According to OFR2, a neutral H interstitial in TaPtSSe3 (space group P3m1) (24-atom cell) has an electronic density of states near the Fermi level (within about 0.4 eV) of 0.335 states/eV per atom.
According to r²SCAN, a (110)-oriented surface of NaSrAs (space group F-43m) (7.6 Å thick layer) has an ionisation energy of 3.66 eV.
According to GGA-PBEsol, Ti5In6 (space group C2/m) has a lattice parameter along the a axis of 8.460 angstrom, a unit cell dimension b of 13.18 angstrom and a unit-cell parameter c of 4.515 angstrom.
At the PBEsol+DMFT level, indium at the iron position in MnFe2Si (space group Fm-3m) (In doping level: 6.25%) shows a largest long-lived d-shell local moment in the paramagnetic state of 2.785 μB and a highest instantaneous on-site magnetic moment of the d electrons of 3.099 μB.
According to CAM-B3LYP, zinc-blende ZnTe has a theoretical widest gap in the density of states around EF of 4.794 eV and a theoretical gap between the highest occupied and lowest unoccupied levels of 4.794 eV. Experiment gives it a band gap of 2.26 eV.
According to r²SCAN, ordered ScGa0.5Al0.5O3 (space group R-3) has an E_f of -3.21 eV atom⁻¹.
According to r²SCAN, gold at the silver position (site 1 of 4) in Ag5Al7 (space group Pm) (1 out of 10) (remark: doubtful) has an electronic density of states near the Fermi level (within about 0.4 eV) of 0.254 states/eV per atom.
At the HSE12+SOC level, a (11-20)-oriented surface of CsHgBiF6 (space group P312) (12.5 Å thick layer) shows a theoretical minimum direct energy gap of 5.463 eV.
According to HSE, a nanosheet of Hf3ZrTiSe9Cl (intermediate pair) has an electron work function of 4.84 eV.
At the PET-MAD-S 1.6 (machine-learned potential) level, a (11-20)-oriented surface of InSn3 (space group P-6m2) (4.9 Å thick layer) shows a surface energy σ of 0.32 J/m2.
According to TM, tantalum at the vanadium position in Zr2V3Ir (space group R-3m) (1 out of 12) (remark: doubtful: it includes the strain energy of another functional's geometry) has a ΔE_sub of 0.23 eV.
According to r²SCAN, In2AlGaSe4 (space group P1) has a polycrystalline shear modulus in the Voigt-Reuss-Hill approximation of 10.43 GPa, a Young's modulus (Voigt–Reuss–Hill average) of 26.11 GPa, a highest phonon frequency at q = 0 for the cell used in the calculation of 383.5 cm⁻¹, an energy of mixing ΔE_mix (reference states: InAlSe2 and InGaSe2, both in space group P-1) of 1.683 meV per atom, a Poisson's ratio (Voigt–Reuss–Hill average) of 0.253 and a speed of sound (longitudinal, polycrystalline) of 2.568 km/s.
At the DFT-LDA level, neutral interstitial copper in Ge7C (space group Imm2) (simulation box of 32 atoms) shows a theoretical gap between the highest occupied and lowest unoccupied levels of 0.000 eV.
According to HSE12, a neutral Se interstitial in Cd4SSe3 (space group Amm2) (32-atom cell) has a theoretical widest gap in the density of states around EF of 1.790 eV and a theoretical gap between the highest occupied and lowest unoccupied levels of 1.790 eV.
At the HSE level, rubidium at the barium position (5-fold site) in Ba3WO6 (space group C2/m) (1 out of 12) shows a theoretical widest gap in the density of states around EF of 3.403 eV, a theoretical gap between the highest occupied and lowest unoccupied levels of 0.281 eV, a cell spin magnetic moment of 1 μB and a maximum spin magnetic moment on a single atom of 0.337 μB.
At the DFT-LDA level, Ga6PSb4As (space group C2) (remark: doubtful: the result may owe much to the strain of another method's geometry) shows a theoretical band gap of 0.00 eV.
According to MACE-MPA-0 (machine-learned potential), YRhGe (space group Pnma) has an E_f of -1.01 eV atom⁻¹.
According to MS-PBEl, MoGaO4 (space group I41md) (remark: doubtful: it includes the strain energy of another functional's geometry) has an E_f of -1.73 eV atom⁻¹.
At the DFT-LDA level, copper at the ruthenium position in RuN2 (space group Pnnm) (1 out of 8) shows an electronic density of states near the Fermi level (within about 0.4 eV) of 0.489 states/eV per atom.
At the r²SCAN level, hafnium at the palladium position in B2 PdAl (space group Pm-3m) (Hf doping level: 12.5%) (remark: doubtful: the k-mesh, or the interpolation on it, may be too coarse) shows an average bond length at the dopant site (8 nearest neighbors) of 2.763 angstrom.
At the HSE level, ScPd6Pb2 (space group P-62m) shows a theoretical band gap of 0.00 eV.
At the HSE level, zinc at the indium position in ordered In0.5Ga0.5AlO3 (space group R3m) (1 out of 4) (remark: doubtful: it includes the strain energy of another functional's geometry) shows a ΔE_sub of 2.73 eV.
At the HISS level, TmCo2B2C (space group I4/mmm) shows a net magnetization of 0.62 μB per atom. In the lab, TmCo2B2C (phase not stated) shows a saturation moment per atom of 0.75 μB (0.65 K, at 15 T).
According to r2SCAN+D3(BJ), Lu substituting for Sc in Heusler ScCu2Ga (space group Fm-3m) (1 in 8) has a ΔE_sub of 0.26 eV.